Measurements on Al1 Ga2 N3 (alloy, P63mc) find a band gap of 4.09 eV (film, photoluminescence peak). Calculations on Al1 Ga2 N3 (P6_3mc) with DFT-r2SCAN yield a computed maximum gap around the Fermi energy of 2.999 eV and a computed occupied-unoccupied gap of 2.999 eV.